Cs2NaTiCl6 (Fm-3m): theory against experiment

Lattice constant a: experiment: 10.394 Å (X-ray powder diffraction) | calculated: r2SCAN meta-GGA 10.4 Å